Calculated properties

Compound, Space group, Case, Method, Result, experiment
Ge1 Hf1 Y1, "P4/nmm, no. 129", -, HISS+SOC, density of states within about 0.2 eV of the Fermi level 0.497 states/eV per atom, -
Cl6 Cs2 Li1 Tl1, "Fm-3m, no. 225", +1.5% (001) biaxial strain, DFT-r2SCAN, "energy relative to the unstrained cell 1.306 meV/atom; mean in-plane stress, positive in tension 0.466 GPa", -
Cd4 Sn1 Te5, "R3m, no. 160", lattice fixed to that of Cd4ZnTe5, r²SCANh+SOC, computed smallest direct gap 1.729 eV, -
Se8 Te3 W1, "R-3m, no. 166", under 2 GPa, HISS, density of states within about 0.4 eV of the Fermi level 0.279 states/eV per atom, -
TaNbV3, Cm, at 6 GPa, DFT-r2SCAN, lattice constant a 9.786 Å; lattice constant b 3.091 Å; lattice constant c 6.784 Å; density 9.571 g/cm³; mean distance to the nearest neighbour 2.586 Å; shortest distance from Nb to its first shell of neighbours 2.629 Å, -
ordered Sn0.5Si0.5O2, "Cmmm, no. 65", -, DFT-r2SCAN, bulk modulus 260 GPa, -
Be1 Mg3 Se2 Te2, "R3m, no. 160", -, PET-OMat-S+D3(BJ) (machine-learned potential), shear modulus (Hill average) 17.88 GPa; Young's modulus (Hill average) 47.61 GPa; elastic constant C11 73.12 GPa; elastic constant C12 32.61 GPa; elastic constant C13 30.94 GPa; elastic constant C33 89.76 GPa, -
Cd2 Rb2 S4 Sr1, "C2/m, no. 12", -2% (001) biaxial strain, DFT-PBEsol, lowest optical phonon at the zone centre (negative if imaginary) 49.08 cm⁻¹; mean electronic relative permittivity 4.638; long-wavelength refractive index (mean over directions) 2.154, -
Ca3 Lu1 Rh6 Y2, "Cmmm, no. 65", -, PET-OMAD-S (machine-learned potential), formation energy -0.57 eV per atom, -
Cd1 Pb3 S1 Te3, "R3m, no. 160", -, PET-MAD-S 1.6 (machine-learned potential), shear modulus (Hill average) 18.14 GPa; Young's modulus (Hill average) 47.92 GPa; elastic constant C11 66.18 GPa; elastic constant C12 35.28 GPa; elastic constant C13 33.66 GPa; elastic constant C33 63.23 GPa, -
Bi1 Hf2 Na1 O6, "Imm2, no. 44", uniaxially strained by -2% along [001], DFT-r2SCAN, "energy relative to the unstrained cell 2.982 meV/atom; uniaxial stress, positive in tension -3.625 GPa", -
As3 Ba4 Bi1 O10, "P1, no. 1", -, DFT-PBEsol, bulk modulus 47 GPa, -
H1 Rh1 S2, "Pmn21, no. 31", +1% (010) biaxial strain, rVV10, computed band gap 0.32 eV, -
Au1 Cu1, "Pmmn, no. 59", -, DFT-PBEsol, bulk modulus 164 GPa, "Au1 Cu1 (alloy, Fm-3m): bulk modulus = 163 GPa ((C11+2C12)/3 from measured elastic constants)"
Hf1 Mo1 Ni1 Ti1, "P4mm, no. 99", lattice fixed to that of HfTiMoPd, DFT-PBEsol, "resistivity times mean free path, ρλ (in the basal plane) 9.009 10⁻¹⁶ Ω m²; resistivity times mean free path, ρλ (along c) 16.64 10⁻¹⁶ Ω m²", -
F6 Mn1 Rb2 Ta1, "Fm-3m, no. 225", -, DFT-r2SCAN, volume 15.8 Å³ per atom, -